First-principles data

Calculations on monoclinic barium bismuthate (space group C2/m) with r2SCAN meta-GGA yield an a of 10.65 Å, a b lattice parameter of 6.156 Å, a c-axis lattice parameter of 6.214 Å and a conventional unit cell angle β of 125.3 deg. In experiments on it, a = 6.182, b = 6.136, c = 8.663 Å (monoclinic distorted perovskite, ceramic, 300 K, X-ray powder diffraction, on the paper's own axes).